crystal	space group	case	method	remark	result	expt.
Al3FeGa3Zn2	P-62m, #189	-	DFT-r2SCAN	-	average DOS within approximately ±0.2 eV of the Fermi level 0.417 states/eV per atom	-
BaGe2IrPt	I-4m2, #119	-	MACE-MPA-0 (machine-learned potential)	-	volume 22 Å^3/atom	-
rock-salt TlCl	Fm-3m	-	AM05	-	volume 33 Å^3/atom	TlCl (Pm-3m): volume 29.68 Å³/atom (diffraction)
InPd3Sc4	R-3m, #166	-	PET-OMat-S (machine-learned potential)	-	volume 19 Å^3/atom	-
Cl6CuMnRb2	P-3m1, #164	-	revTPSS	-	theoretical E_g 0.0 eV	-
Cd3Mg4SSe6	Cm, #8	-	DFT-PBEsol	-	electron effective mass m* 0.15 mₑ	-
B3C5U4	Pmm2, #25	+1.2% uniaxial strain along [100]	rVV10+SOC	-	average DOS within approximately ±0.4 eV of the Fermi level 1.361 states/eV per atom	-
AsO6SbSr	P312, #149	-	DFT-r2SCAN	-	volume 14 Å^3/atom	-
TiSe2	P63mc	at 1 GPa	r2SCAN+D3(BJ)	-	ΔV/V -2.742 %	-
BCCr4	P4/mbm, #127	-	HSE12s	-	theoretical E_g 0.0 eV	-
Cl6Cs2NaTi	Fm-3m, #225	-	optB88-vdW	doubtful: the average over energy may be far from the value at the Fermi level itself, and can even change the other way	average DOS within approximately ±0.2 eV of the Fermi level 0.764 states/eV per atom	-
PbSn4Te5	I4/m, #87	-	PET-OMat-S (machine-learned potential)	-	ΔH_f -0.3 eV atom⁻¹	-
Bi2La2Pt	P63/mmc, #194	-	DFT-r2SCAN	-	ΔH_f -1.2 eV atom⁻¹	-
Cr2Pd3Pt3	Fmmm, #69	-	DFT-PBEsol	not the ground state	magnetic moment 0.0 μ_B/atom	-
AgGaMn2Te4	I-42m, #121	-	MACE-MPA-0 (machine-learned potential)	not the ground state	c44 18.43 GPa; isotropic Poisson ratio (VRH) 0.348; longitudinal acoustic velocity (polycrystalline average) 3.289 km/s; isotropic aggregate V_S 1.586 km/s; Debye temperature from elastic constants 166.9 K	-
AlCoCuRu	P4mm, #99	+4.5% shear strain between [001] and [110]	PBEsol+SOC	-	average DOS within approximately ±0.2 eV of the Fermi level 1.181 states/eV per atom; largest local magnetic moment (spin contribution) 1.018 Bohr magnetons; max. abs. orbital moment on a single atom 0.066 Bohr magnetons	-
AgO3Ta	Pm-3m, #221	-	DFT-HSE06	-	theoretical E_g 3.5 eV	-
Al2As7Ga5InSb	Pm, #6	-1% uniaxial strain along [001]	HSEsol	-	theoretical minimum direct band gap 0.405 eV	-
AuNi2Sn4	R-3m, #166	+3.6% biaxial strain in the (11-20) plane, other dimensions held	DFT (LDA)	-	average DOS within approximately ±0.2 eV of the Fermi level 0.424 states/eV per atom	-
Ca3HfRh8	P3m1, #156	-	DFT-PBEsol	-	ΔH_f -0.4 eV atom⁻¹	-
α-AgAlO2	-	-1.5% uniaxial strain along [11-20]	DFT-PBEsol	doubtful	hole conductivity effective mass (directional harmonic mean) 1.055 mₑ	-
Cr2CuZr3	Cmmm, #65	-	PET-OMat-S (machine-learned potential)	-	B_0 93 GPa	-
AuCu	Pm-3m, #221	-	DFT-r2SCAN	-	theoretical E_g 0.0 eV	-
La5Pb4	C2/m, #12	-	DFT-HSE06	-	theoretical E_g 0.0 eV	-
Ni8P2Sb	C2/m, #12	-	DFT-r2SCAN	-	volume 12 Å^3/atom	-
CH4N2O	P21212	at 0.5 GPa	rVV10	-	lattice parameter a 3.811 Å; lattice constant b 7.122 Å; c-axis lattice parameter 4.709 Å; ρ 1.561 g/cc; mean nearest-neighbour (NN) spacing 1.084 Å; shortest center-to-vertex distance in the O coordination polyhedron 1.272 Å	-
Ca2IrO4	I4/mmm, #139	-	LAK	-	average DOS within approximately ±0.2 eV of the Fermi level 0.513 states/eV per atom	-
N2ScY	C2/m, #12	-4.5% uniaxial strain along [010], other dimensions held	DFT-HSE06	-	theoretical E_g 0.8 eV	-
B4MgSi	P6/mmm, #191	-	r2SCAN+D3(BJ)	-	average DOS within approximately ±0.2 eV of the Fermi level 0.143 states/eV per atom	-
HfMo2N4V	P3m1, #156	-0.5% biaxial strain in the (0001) plane	DFT-r2SCAN	-	strain energy 0.962 meV atom⁻¹; mean in-plane stress (negative in compression) -2.879 GPa	-
Ge2N8SiSn3	R3m, #160	+1% uniaxial strain along [1-100]	DFT-HSE06	-	theoretical E_g 2.0 eV	-
BiGeK	P63mc, #186	-	GAM	-	ΔH_f -0.1 eV atom⁻¹	-